Computed values

According to r2SCAN meta-GGA, ordered Ga₀.₅Al₀.₅N (Pmc2₁, No. 26) (uniaxial strain ε = -3% along [010]) (remark: without LO-TO splitting) has a highest-frequency Γ mode without LO–TO splitting of 749 cm⁻¹.

At the DFT (PBEsol) level, MoSiC₂ (P3m1, No. 156) (uniaxial strain ε = -1.5% along [0001]) (remark: without LO-TO splitting) shows a highest-frequency Γ mode without LO–TO splitting of 783 cm⁻¹.

According to DFT (PBEsol), Ce₂ZrSe₆ (P3̄m1, No. 164) (remark: without LO-TO splitting) has a highest-frequency Γ mode without LO–TO splitting of 205 cm⁻¹.

At the PBE+D3(BJ) level, Mo2SSe3 (P3m1) (remark: without LO-TO splitting) shows a highest-frequency Γ mode without LO–TO splitting of 432 cm⁻¹.

According to PET-OMat-S (machine-learned potential), RuNi₂Cu (P6̄m2, No. 187) (remark: without LO-TO splitting) has a highest-frequency Γ mode without LO–TO splitting of 277 cm⁻¹.

At the PET-MAD-S 1.6 (machine-learned potential) level, ordered Zr₀.₅Ti₀.₅N (P4/mmm, No. 123) (remark: without LO-TO splitting) shows a highest-frequency Γ mode without LO–TO splitting of 539 cm⁻¹.

At the PET-OMat-S (machine-learned potential) level, ordered In₀.₅Al₀.₅N (Pmc2₁, No. 26) (remark: without LO-TO splitting) shows a highest-frequency Γ mode without LO–TO splitting of 694 cm⁻¹.

According to DFT (PBE), alpha-cristobalite silica (P4₁2₁2, No. 92) (remark: without LO-TO splitting) has a highest-frequency Γ mode without LO–TO splitting of 1173 cm⁻¹. As measured, SiO2 (P41212) has a highest zone-centre phonon of 1196 cm⁻¹ (powder, infrared spectroscopy).

According to WC, zincite (zinc oxide) ((0001)-plane biaxial strain: +3%) (remark: without LO-TO splitting) has a highest-frequency Γ mode without LO–TO splitting of 508 cm⁻¹. In experiments on ZnO (P63mc), the highest zone-centre phonon is 552 cm⁻¹ (the silent B1 mode, at 10 K, by inelastic neutron scattering, on a single crystal).

According to DFT (PBE), FeTeSe (Pmn2₁, No. 31) (uniaxial strain ε = +0.75% along [010]) (remark: without LO-TO splitting) has a highest-frequency Γ mode without LO–TO splitting of 276 cm⁻¹.

At the DFT (PBE) level, rhombohedral cadmium titanate (remark: without LO-TO splitting) shows a highest-frequency Γ mode without LO–TO splitting of 658 cm⁻¹. In experiments on CdTiO3 (R-3), the highest zone-centre phonon is 694 cm⁻¹ (powder, Raman spectroscopy).

At the DFT (PBEsol) level, wurtzite beryllium oxide (uniaxial strain ε = +2% along [112̄0]) (remark: without LO-TO splitting) shows a highest-frequency Γ mode without LO–TO splitting of 863 cm⁻¹. In the lab, unstrained BeO (bromellite, P63mc) shows a highest zone-centre phonon of 1097 cm⁻¹ (Raman).

According to DFT (PBEsol), GaScAl2O6 (Imm2) (remark: without LO-TO splitting) has a highest-frequency Γ mode without LO–TO splitting of 766 cm⁻¹.

According to r2SCAN meta-GGA, AuAlS₂ (P3̄m1, No. 164) (remark: without LO-TO splitting) has a highest-frequency Γ mode without LO–TO splitting of 398 cm⁻¹.

According to DFT-LDA, alane (R3̄c, No. 167) (uniaxial strain ε = -1% along [0001]) (remark: without LO-TO splitting) has a highest-frequency Γ mode without LO–TO splitting of 1888 cm⁻¹.

According to DFT-LDA, SnCdO2 (P4mm) (remark: without LO-TO splitting) has a highest-frequency Γ mode without LO–TO splitting of 488 cm⁻¹.

At the rVV10 level, ordered PbS₀.₅Se₀.₅ (P4/nmm, No. 129) ([100], [001] shear strain component = +1.5%) (remark: without LO-TO splitting) shows a highest-frequency Γ mode without LO–TO splitting of 177 cm⁻¹.

At the PET-MAD-S 1.6 (machine-learned potential) level, tantalum tetratelluride (P4/mcc, No. 124) ((001)-plane biaxial strain: -2.4%) (remark: without LO-TO splitting) shows a highest-frequency Γ mode without LO–TO splitting of 168 cm⁻¹.

According to MACE-MPA-0 (machine-learned potential), titanium orthosilicate (P2, No. 3) (remark: without LO-TO splitting) has a highest-frequency Γ mode without LO–TO splitting of 1078 cm⁻¹.

According to PET-OMAD-S (machine-learned potential), Cs₂LiSbI₆ (Fm3̄m, No. 225) (remark: without LO-TO splitting) has a highest-frequency Γ mode without LO–TO splitting of 197 cm⁻¹.

According to PET-OMat-S (machine-learned potential), a sheet of GaTe (-0.75% biaxial strain in its plane) (remark: without LO-TO splitting) has a highest-frequency Γ mode without LO–TO splitting of 271 cm⁻¹.

At the SevenNet-0+D3(BJ) (machine-learned potential) level, Hf₂ZrS₆ (R3̄, No. 148) ((0001)-plane biaxial strain: +2%) (remark: without LO-TO splitting) shows a highest-frequency Γ mode without LO–TO splitting of 332 cm⁻¹.

At the DFT (PBE) level, CdPbS₂ (P4/mmm, No. 123) (pressure: 6 GPa) (remark: without LO-TO splitting) shows a highest-frequency Γ mode without LO–TO splitting of 216 cm⁻¹.

According to PBE+D3(BJ), InGa3Se2S2 (P3m1) (-3% uniaxial strain along [1-100]) (remark: without LO-TO splitting) has a highest-frequency Γ mode without LO–TO splitting of 328 cm⁻¹.